Calculated properties

cubic In3BSb4 [P-43m] by DFT (PBEsol) → mass density 5.876 g/cm3, mean nearest-neighbour distance 2.524 Å, unit-cell parameter a 6.198 Å, mean B-site bond distance (CN = 4) 2.352 Å
Heusler LiPd2Ge by DFT (PBEsol) → mass density 9.034 g/cm3, mean nearest-neighbour distance 2.594 Å, unit-cell parameter a 5.991 Å, mean Ge-site bond distance (CN = 8) 2.594 Å; vs observed: a = 6.008 Å (Heusler L21, 300 K, powder XRD)
rhombohedral AgInSe2 [R-3m] by DFT (PBEsol) → mass density 7.292 g/cm3, mean nearest-neighbour distance 2.786 Å, unit-cell parameter a 3.941 Å, c 19.33 Å, mean Ag-site bond distance (CN = 6) 2.783 Å; vs observed: a = 3.947, c = 19.884 Å (α-NaFeO2 type, 300 K, metastable high-pressure phase at 1 bar); AgInSe2 (chalcopyrite, I-42d): density = 5.81 g/cm³ (X-ray)
cubic LiZnP [F-43m], uniaxially strained by -1.5% along [001] by DFT (PBEsol) → mass density 3.767 g/cm3, mean nearest-neighbour distance 2.455 Å, distance from zinc to the closest atom in its first coordination shell 2.455 Å, maximum distance from Zn to its first-shell neighbors 2.455 Å, mean strain normal to the load axis 0.341 %
body-centered tetragonal In, pressurized to 2 GPa by DFT (PBEsol) → mass density 7.762 g/cm3, ΔV/V -3.930 %; vs observed: In (A6, tetragonal, I4/mmm) at ambient pressure: density = 7.28 g/cm³ (x-ray)
cubic MgAg2Al [Fm-3m] by DFT (PBEsol) → mass density 6.693 g/cm3, mean nearest-neighbour distance 2.781 Å, unit-cell parameter a 6.423 Å, mean Mg-site bond distance (CN = 8) 2.781 Å
tetragonal Al3NAs2 [I-4m2] by DFT (PBEsol) → mass density 3.829 g/cm3, mean nearest-neighbour distance 2.213 Å, unit-cell parameter a 3.743 Å, c 15.15 Å, mean first-shell distance ⟨R⟩ for the Al site 2.213 Å
hexagonal AlRu [P63/mmc] by DFT (PBEsol) → mass density 7.748 g/cm3, mean nearest-neighbour distance 2.549 Å, unit-cell parameter a 2.855 Å, c 7.777 Å, mean Ru-site bond distance (CN = 12) 2.702 Å; vs observed: AlRu (CsCl type (B2), Pm-3m): density = 7.87 g/cm³ (theoretical density)
perovskite-type ScRh3B by DFT (PBEsol) → mass density 8.964 g/cm3, mean nearest-neighbour distance 2.205 Å, unit-cell parameter a 4.072 Å, mean Sc-site bond distance (CN = 12) 2.879 Å; vs observed: a = 4.078 Å (diffraction)
tetragonal NbZr3N4 [P4/mmm] by DFT (PBEsol) → mass density 7.650 g/cm3, mean nearest-neighbour distance 2.232 Å, unit-cell parameter a 3.186 Å, c 9.037 Å, mean Nb-site bond distance (CN = 6) 2.250 Å
tetragonal TaMo [P4/nmm], superlattice period 2 + 2 by DFT (PBEsol) → mass density 14.05 g/cm3, mean nearest-neighbour distance 2.745 Å, unit-cell parameter a 3.183 Å, c 6.459 Å, average distance from Mo to its 8 nearest neighbors 2.745 Å, average distance from Ta to its 8 nearest neighbors 2.796 Å
rock-salt CaSe [Fm-3m], +2.4% biaxial strain in the (001) plane by DFT (PBEsol) → mass density 3.771 g/cm3, mean nearest-neighbour distance 2.910 Å, distance from calcium to the closest atom in its first coordination shell 2.910 Å, maximum distance from Ca to its first-shell neighbors 3.002 Å, perpendicular strain ε⊥ along the (001) normal -0.741 %; vs observed: unstrained CaSe (Fm-3m): density = 3.82 g/cm³
Ti4V2CN [P-3m1] by DFT (r2SCAN) → mass density 5.099 g/cm3, mean nearest-neighbour distance 2.268 Å, unit-cell parameter a 2.932 Å, c 13.97 Å, mean V-site bond distance (CN = 12) 2.882 Å
rock-salt ScN [Fm-3m], +1.6% uniaxial strain along [110] by DFT (PBEsol) → mass density 4.353 g/cm3, mean nearest-neighbour distance 2.225 Å, distance from nitrogen to the closest atom in its first coordination shell 2.225 Å, maximum distance from N to its first-shell neighbors 2.248 Å, mean strain normal to the load axis -0.293 %; vs observed: unstrained ScN (Fm-3m): density = 4.2 g/cm³
trigonal HfZrCO [P3m1] by DFT (PBEsol) → mass density 10.20 g/cm3, mean nearest-neighbour distance 2.267 Å, unit-cell parameter a 3.174 Å, c 5.558 Å, mean O-site bond distance (CN = 6) 2.358 Å
hexagonal BP [P63/mmc] by DFT (PBEsol) → mass density 3.432 g/cm3, mean nearest-neighbour distance 2.163 Å, unit-cell parameter a 3.034 Å, c 5.072 Å, minimum pair distance r_min around B sites 2.163 Å; vs observed: BP (cubic, F-43m): density = 2.97 g/cm³ (theoretical density)